Benchmark for Cs2CdCl4 (I4/mmm)

Formation energy. Calculations give -1.838 eV/atom with DFT (LDA). Experiment gives -1326 kJ/mol, or -1.963 eV/atom (formation enthalpy, powder, 298.1 K, solution calorimetry).

Volume. Calculations give 30.76 Å³/atom with DFT (LDA). In the lab it is 33.36 Å³/atom (diffraction).